Calculated properties

When C16H10HgN4S4 (C2) (-2.4% biaxial strain in the (001) plane) is calculated with DFT-LDA, the theoretical smallest direct gap is 2.374 eV.
We ran GW (G0W0 from HSE06) on HfTiS3Se (Cm) (+1.8% shear strain between [001] and [010]) and found that its theoretical smallest direct gap is 1.193 eV.
When Pb2TiBiSe6 (R-3) is calculated with DFT (r2SCAN), the volume is 28.6 Å³ per atom.
When the calcium chromium chloride CaCrCl6 (R-3) is calculated with r2SCAN+SOC, the density of states within about 0.2 eV of the Fermi level is 0.569 states/eV per atom, the largest spin moment on one atom is 2.564 μB and the largest orbital moment on one atom, in size is 0.026 μB.
We ran hybrid DFT (HSE06) on the barium lanthanum oxide Ba2La2O5 (P21/c) (+0.75% biaxial strain in the (001) plane) and found that its theoretical band gap is 5.33 eV.
When Co7Ag (Fmm2) is calculated with EAM (force field), the volume is 12.0 Å³ per atom.
We ran DFT (r2SCAN) on WNi5PtCu5 intermetallic (Cm) (at 5 GPa) and found that its density of states within about 0.4 eV of the Fermi level is 0.563 states/eV per atom.
When the silver copper indium sulfide AgCuIn2S4 (I-42m) (+2.25% shear strain between [001] and [110]) is calculated with hybrid DFT (HSE06), the mean distance to the nearest neighbour is 2.399 Å, the shortest distance from In to its first shell of neighbours is 2.481 Å and the longest distance from In to its first shell of neighbours is 2.487 Å.
When Ag2 Cd1 Ge1 Se1 Te3 (Ama2) is calculated with DFT (PBEsol), the formation energy is -0.13 eV per atom.
We ran DFT (PBEsol) on the silver tantalum niobium oxide Ag2TaNbO6 (R3) and found that its volume is 12.0 Å³ per atom.
When LuCoGa5 intermetallic (P4/mmm) (+1.6% uniaxial strain along [110], other dimensions held) is calculated with DFT (PBEsol), the density of states within about 0.2 eV of the Fermi level is 0.283 states/eV per atom, the energy relative to the unstrained cell is 1.852 meV/atom and the uniaxial stress, positive in tension is 2.558 GPa.
When Ta2Pd2GeSi (Pmc21) is calculated with DFT (r2SCAN), the lattice constant a is 3.738 Å, the lattice constant b is 7.568 Å, the lattice constant c is 6.506 Å, the density is 12.19 g/cm³ and the mean distance to the nearest neighbour is 2.497 Å.
We ran GLLB-SC on the magnesium aluminum selenide Mg2Al2Se5 (P-3m1) and found that its electron effective mass is 0.23 electron masses.
We ran DFT (r2SCAN) on Au2 In2 S3 Te1 (C2) (remark: without LO-TO splitting) and found that its highest zone-center phonon is 335 cm⁻¹.
When V5MnFe4 intermetallic (P4/mmm) is calculated with DFT (PBEsol), the volume is 11.4 Å³ per atom.
Measurements on unstrained Ir (Fm-3m) find a band gap of 0 eV (a metal, no gap). We ran hybrid DFT (HSE06) on Ir (+1.5% shear strain between [110] and [001]) and found that its theoretical band gap is 0.00 eV.
When Sr2CoOsO6 (I4/m) is calculated with DFT (r2SCAN), the density of states within about 0.2 eV of the Fermi level is 0.687 states/eV per atom, the spin polarisation near the Fermi level is 24.81 % and the largest spin moment on one atom is 2.789 μB.
When Fe3Ir2PdNi6 intermetallic (Pmm2) (on the lattice of Fe3Co2PdNi6) is calculated with hybrid DFT (HSE06), the density of states within about 0.4 eV of the Fermi level is 0.262 states/eV per atom, the spin polarisation near the Fermi level is 10.56 % and the largest spin moment on one atom is 3.558 μB.
We ran rSCAN on Li6PO5I (F-43m) and found that its formation energy is -2.31 eV per atom.
When YLuCu2Te4 (P2/m) is calculated with DFT (PBEsol), the volume is 26.3 Å³ per atom.
When K2NiF4-type Ca2GeO4 (I4/mmm) (+0.75% biaxial strain in the (100) plane) is calculated with hybrid DFT (HSE06), the onset of strong absorption (10 per μm) is 6.423 eV, the reflectance at 589 nm is 8.649 %, the refractive index at 589 nm is 1.833, the extinction coefficient at 589 nm is 0.000, the refractive index at 193 nm is 2.202 and the extinction coefficient at 193 nm is 0.151.
When RbLiGeF6 (P312) (+3% biaxial strain in the (11-20) plane, other dimensions held) is calculated with hybrid DFT (HSE06), the mean distance to the nearest neighbour is 1.957 Å, the shortest distance from Li to its first shell of neighbours is 2.059 Å and the longest distance from Li to its first shell of neighbours is 2.111 Å.
When orthorhombic LaTaO4 (+3% uniaxial strain along [100]) is calculated with SevenNet-0+D3(BJ) (machine-learned potential), the energy relative to the unstrained cell is 10.73 meV/atom and the uniaxial stress, positive in tension is 8.317 GPa.
We ran DFT (r2SCAN) on Pt2Ni2AgRu3 intermetallic (Pmm2) and found that its theoretical band gap is 0.00 eV.
We ran HISS on Ni3RhPt2 intermetallic (P3m1) and found that its magnetic moment is 0.99 μB per atom.
When Cu1 Ga2 P1 S2 (I-4m2) (+1.5% uniaxial strain along [001]) is calculated with AM05, the electron effective mass is 0.13 electron masses.
When Cd3SSe2 (P3m1) is calculated with evGW0@r2SCAN, the theoretical band gap is 1.57 eV.
When YNi4SnAl2 intermetallic (R-3m) (on the lattice of YNi4GaAl2) is calculated with MACE-MPA-0 (machine-learned potential), the elastic constant C44 is 44.68 GPa, the Poisson's ratio (Hill average) is 0.359, the longitudinal speed of sound in a polycrystal is 5.222 km/s, the transverse speed of sound in a polycrystal is 2.451 km/s and the elastic Debye temperature is 335.3 K.
We ran DFT (PBEsol) on PbGeSi3 (C2/m) and found that its volume is 23.8 Å³ per atom.
When the lead niobium oxide Pb2NbO4 (I4/mmm) is calculated with BEEF-vdW, the density of states within about 0.2 eV of the Fermi level is 0.427 states/eV per atom.
In experiments on unstrained YC2 (CaC2 type (C11a), body-centred tetragonal, I4/mmm), the band gap is 0 eV (a metal, no gap). We ran hybrid DFT (HSE06) on tetragonal YC2 (I4/mmm) (+5.4% shear strain between [100] and [001]) and found that its theoretical band gap is 0.00 eV.
We ran BLYP on C1 K1 N1 (R3m) (at 5 GPa) and found that its hole mass (harmonic mean over directions) is 3.485 m_e.